Simulation summary

According to r²SCAN, cleavage on the (111) plane of MgO (Fm-3m) (cut between atomic planes 1.21 Å apart, with O outermost on one side and Mg on the other) (remark: on a k-mesh that may miss the band edges) has a calculated Eg with the two halves rigidly pulled apart by 0.15 Å of 5.11 eV, a calculated Eg with the two halves rigidly pulled apart by 0.3 Å of 4.13 eV, a calculated Eg with the two halves rigidly pulled apart by 0.45 Å of 3.09 eV, a calculated Eg with the two halves rigidly pulled apart by 0.6 Å of 2.10 eV, a calculated Eg with the two halves rigidly pulled apart by 0.8 Å of 0.94 eV and a calculated Eg with the two halves rigidly pulled apart by 1.05 Å of 0.00 eV.

At the r²SCAN level, CaO (Fm-3m) (in tension along [110], other stresses relaxed) (remark: on a k-mesh that may miss the band edges) shows a calculated energy gap Eg at tensile strain ε = 0% of 4.20 eV, a calculated energy gap Eg at tensile strain ε = 1% of 4.17 eV, a calculated energy gap Eg at tensile strain ε = 2.5% of 4.12 eV, a calculated energy gap Eg at tensile strain ε = 5% of 4.03 eV, a calculated energy gap Eg at tensile strain ε = 7.5% of 3.94 eV and a calculated energy gap Eg at tensile strain ε = 10% of 3.85 eV.

At the r²SCAN level, aluminium arsenide (F-43m, No. 216) (stretched along [111] with all other stress components relaxed to a constant 8 GPa hydrostatic pressure, stress and strain in excess of their hydrostatic values) (remark: on a k-mesh that may miss the band edges) shows a calculated energy gap Eg at tensile strain ε = 12.5% of 0.86 eV, a calculated energy gap Eg at tensile strain ε = 15% of 0.65 eV, a calculated energy gap Eg at tensile strain ε = 17.5% of 0.27 eV, a calculated energy gap Eg at tensile strain ε = 20% of 0.00 eV, a calculated energy gap Eg at tensile strain ε = 22.5% of 0.00 eV and a calculated energy gap Eg at tensile strain ε = 25% of 0.00 eV.

According to r²SCAN, (100) cleavage of indium monophosphide (F-43m, No. 216) (fracture surfaces ending in P and In layers respectively, originally 1.48 Å apart) (remark: on a k-mesh that may miss the band edges) has a calculated Eg with the two halves rigidly pulled apart by 0.15 Å of 0.92 eV, a calculated Eg with the two halves rigidly pulled apart by 0.3 Å of 0.74 eV, a calculated Eg with the two halves rigidly pulled apart by 0.45 Å of 0.50 eV, a calculated Eg with the two halves rigidly pulled apart by 0.6 Å of 0.22 eV, a calculated Eg with the two halves rigidly pulled apart by 0.8 Å of 0.00 eV and a calculated Eg with the two halves rigidly pulled apart by 0.84 Å of 0.00 eV.

According to r²SCAN, NaCl (Fm-3m) (in tension along [111], other stresses relaxed) (remark: past the first instability in r2SCAN; on a coarse k-mesh that may miss the band edges) has an Eg at σ_max(r2SCAN) of 2.68 eV.

At the r²SCAN level, cleavage on the (111) plane of Ge (Fd-3m) (cut between atomic planes 2.46 Å apart) (remark: on a k-mesh that may miss the band edges) shows a calculated Eg with the two halves rigidly pulled apart by 0.15 Å of 0.24 eV, a calculated Eg with the two halves rigidly pulled apart by 0.3 Å of 0.18 eV, a calculated Eg with the two halves rigidly pulled apart by 0.45 Å of 0.12 eV, a calculated Eg with the two halves rigidly pulled apart by 0.6 Å of 0.06 eV, a calculated Eg with the two halves rigidly pulled apart by 0.8 Å of 0.00 eV and a calculated Eg with the two halves rigidly pulled apart by 1.05 Å of 0.00 eV.

According to HSE06 on r2SCAN geometries, titanium(IV) oxide (P4_2/mnm, No. 136) (rutile-type, [110] uniaxial tension, all other stress components relaxed) (remark: past the first instability in r2SCAN; on a coarse k-mesh that may miss the band edges) has an Eg at σ_max(r2SCAN) of 3.35 eV.

At the r²SCAN level, cleavage on the (100) plane of BN (F-43m) (cut between atomic planes 0.90 Å apart, with B outermost on one side and N on the other) (remark: on a k-mesh that may miss the band edges) shows a calculated Eg with the two halves rigidly pulled apart by 1.05 Å of 0.00 eV, a calculated Eg with the two halves rigidly pulled apart by 1.4 Å of 0.00 eV, a calculated Eg with the two halves rigidly pulled apart by 1.9 Å of 0.00 eV, a calculated Eg with the two halves rigidly pulled apart by 2.6 Å of 0.00 eV and a calculated Eg with the two halves rigidly pulled apart by 3.6 Å of 0.00 eV.

According to PBEsol + non-self-consistent spin-orbit coupling on rescaled r2SCAN geometries, a free-standing 0.63 nm diameter [111] nanowire of Nb3Al (Pm-3n) (16 atoms per repeat, as Al4Nb12) (remark: partly reconstructed from the ideal cut; functionals differ widely on its moments; its moments gain little, and may vanish with more k-points) has a calculated band gap energy Eg of 0.08 eV. In experiments on undoped Nb3Al (Pm-3n), the band gap is 0 eV (a metal, no gap).